First-principles data

Task: estimate the vdW-DF3-opt2 result for Bi2SnTe4 [R-3m].
Answer: mass density 7.36 g/cm³ and decomposition energy (negative if stable) -6 meV/atom
In experiments on it, the density is 7.49 g/cm³ (trigonal, calculated from lattice parameters).

Q: What does r²SCAN's bands fitted to HSE06's (with spin-orbit coupling) give for gallium aluminum nitride (GaAlN2) [#156]?
A: The SOC-included HSE06 gap of the input bands is 4.20 eV.

Q: What does r²SCAN+rVV10 give for bismuth indium selenide (Bi3InSe6) [#160]?
A: The phonon mean free path at 50% cumulative lattice thermal conductivity at 300 K (BTE, r2SCAN) is 15.1 nm, the isotopically pure average lattice thermal conductivity at 300 K (r2SCAN, BTE) is 1.01 W/m-K, the relative weight of four-phonon processes in the scattering of heat-conducting phonons at 300 K (r2SCAN Boltzmann transport) is 10.8 % and the phonon thermal conductivity κ_ph in the direction where it is highest, from the Boltzmann equation with r2SCAN at 300 K is 1.30 W/m-K.

Task: estimate the r2SCAN result for hafnium titanium carbide (Hf3TiC4) [#221].
Answer: mean interband contribution to Im ε between 800 and 2500 nm 25.1, mean absorption cross section per unit volume of a small sphere in water at wavelengths from 700 to 1350 nm 6.5 μm² per μm³ and mean absorption cross section per unit volume of a small sphere in water at wavelengths from 400 to 700 nm 14.6 μm² per μm³

Q: What does r2SCAN give for B2 RuHf?
A: The spin polarization P of the electric current (P < 0 for minority spin) is 0.00 %, the smallest principal value of the plasma frequency tensor is 4.26 eV, the intraband plasma frequency maximised over crystal directions is 4.26 eV, the ρλ product is 23.0 10⁻¹⁶ Ω m², the ρ_0λ along the optimal transport axis is 23.0 10⁻¹⁶ Ω m² and the product of bulk resistivity and mean free path along the least favourable axis is 23.0 10⁻¹⁶ Ω m².

Task: estimate the r2SCAN result for the Dy-Ga compound DyGa3 [#221].
Answer: r2SCAN electron-phonon resistivity at 300 K in the lowest-resistivity direction, including any SOC correction 15.64 micro-ohm cm

Task: estimate the r2SCAN result for the (151) surface of MAB phase Mn2AlB2 [Cmmm].
Answer: work function φ 4.5 eV

Task: estimate the r²SCAN+rVV10 result for SnBeAsP(22-1) surface [#9] (remark: may be polar).
Answer: surface energy 1.2 J/m2

Task: estimate the r2SCAN result for hafnium phosphide (HfP) [#225].
Answer: bulk modulus B 152 GPa

Q: What does r²SCAN+rVV10 give for strontium bismuth oxide (SrBi2O4) [#12]?
A: The bulk modulus B is 31 GPa.

Q: What does r2SCAN give for calcium rhodium silicide (Ca2Rh3Si5) [#15]?
A: The net magnetic moment μ is 0.0 μB per atom.

Q: What does r²SCAN+rVV10 give for Ti2PTe2 [#166]?
A: The bulk modulus B is 45 GPa.

Q: What does HSE06 give for silver cadmium gallium sulfide (AgCd2GaS4) [#8]?
A: The cell volume per atom is 24 A^3/atom.
Measurements on AgCd2GaS4 (Pmn21) find a volume of 23.30 Å³/atom (293 K, diffraction).

Q: What does r2SCAN give for BaY2Te4 [Pnma]?
A: The κ_L along a at 300 K (BTE, r2SCAN) is 1.06 W/m-K, the b-axis κ_l at T = 300 K obtained by solving the BTE with the r²SCAN functional is 2.53 W/m-K, the c-axis phonon thermal conductivity κ_ph at T = 300 K (Boltzmann transport equation, r²SCAN meta-GGA) is 1.27 W/m-K, the phonon mean free path at 50% cumulative lattice thermal conductivity at 300 K (BTE, r2SCAN) is 21.1 nm, the isotopically pure average lattice thermal conductivity at 300 K (r2SCAN, BTE) is 1.64 W/m-K and the relative weight of four-phonon processes in the scattering of heat-conducting phonons at 300 K (r2SCAN Boltzmann transport) is 9.7 %.

Task: estimate the r2SCAN result for cubic perovskite cesium calcium fluoride.
Answer: cell volume per atom 18 A^3/atom

Task: estimate the r2SCAN result for magnesium mercury cadmium sulfide (Mg2HgCdS4) [#121].
Answer: κ_L along a at 300 K (BTE, r2SCAN) 4.67 W/m-K, b-axis κ_l at T = 300 K obtained by solving the BTE with the r²SCAN functional 4.67 W/m-K, c-axis phonon thermal conductivity κ_ph at T = 300 K (Boltzmann transport equation, r²SCAN meta-GGA) 2.06 W/m-K, phonon mean free path at 50% cumulative lattice thermal conductivity at 300 K (BTE, r2SCAN) 16.4 nm, isotopically pure average lattice thermal conductivity at 300 K (r2SCAN, BTE) 3.87 W/m-K and relative weight of four-phonon processes in the scattering of heat-conducting phonons at 300 K (r2SCAN Boltzmann transport) 25.2 %

Task: estimate the r2SCAN result for the La-Mg-Ga compound LaMg5Ga2 [#71].
Answer: cell volume per atom 23 A^3/atom

Task: estimate the r2SCAN result for uranium nickel germanide (U2NiGe2) [#12].
Answer: shear modulus of elasticity 63 GPa and elastic modulus (E) 156 GPa

Task: estimate the PBEsol result for the (301) facet of Y-Mg-Ga compound Y2MgGa2 [#127].
Answer: surface energy 1.3 J/m2

Task: estimate the G0W0 with spin-orbit coupling result for magnesium zinc sulfide (MgZnS2) [#122].
Answer: computed E_g 4.6 eV

Q: What does HSE06 give for hafnium tin oxide (Hf3SnO8) [#2]?
A: The net magnetic moment μ is 0.0 μB per atom.

Q: What does r2SCAN give for the Sc-In-Sn compound ScInSn [#63]?
A: The mass density is 6.65 g/cm³, the decomposition energy (negative if stable) is 11 meV/atom, the atomisation energy per atom is 3.71 eV atom⁻¹ and the D(E_F) is 0.52 per eV per atom.

Task: estimate the r²SCAN, Reuss's bound at 300 K result for RaSr2MgSi2O8 [P-3m1].
Answer: r2SCAN Reuss-averaged bulk modulus at 300 K 102.7 GPa

Task: estimate the r2SCAN result for Mn5Si3-type Zr5Si3 [#193].
Answer: net magnetic moment μ 0.0 μB per atom

Task: estimate the strained cells' stresses (r²SCAN) result for spinel zinc gallate [#227].
Answer: longitudinal modulus M passed to AMSET 314 GPa

Task: estimate the r2SCAN result for Tb2Os2Al [Immm].
Answer: ratio of the second-largest to the largest principal plasma energy 0.87, integrated solar absorptance A_sol of an optically flat surface 43 %, T_vis (daylight, 200 nm thick film) 0.00 %, plasmonic figure of merit −ε′/ε″ at 555 nm 0.00, reflectance R at λ = 555 nm 47 % and absolute reflectance anisotropy between polarizations at 555 nm 7 points

Q: What does r2SCAN give for delafossite CuLaO2 [#166]?
A: The computed direct band gap is 2.75 eV.

Q: What does Boltzmann transport with scattering in proportion to the density of states (r²SCAN's bands fitted to HSE06's, with spin-orbit coupling) give for mercury cadmium sulfide (HgCd4S5) [#160]?
A: The S (p-type, 10²¹ cm⁻³, 600 K, 1/τ ∝ DOS) is 35 uV/K.

Q: What does r²SCAN+U give for copper vanadium oxide (Cu5V2O10) [#14]?
A: The shear modulus of elasticity is 38 GPa and the elastic modulus (E) is 91 GPa.

Q: What does r2SCAN give for the Ti-W-In compound Ti2WIn [#225]?
A: The net magnetic moment μ is 0.0 μB per atom.

Q: What does r2SCAN give for MgCu2GeSe4 [#121] (remark: without LO-TO splitting)?
A: The top zone-centre optical mode is 290 cm^-1.

Q: What does r2SCAN give for Zr2P3S [#99]?
A: The mass density is 5.01 g/cm³, the decomposition energy (negative if stable) is 37 meV/atom, the atomisation energy per atom is 5.32 eV atom⁻¹ and the D(E_F) is 0.18 per eV per atom.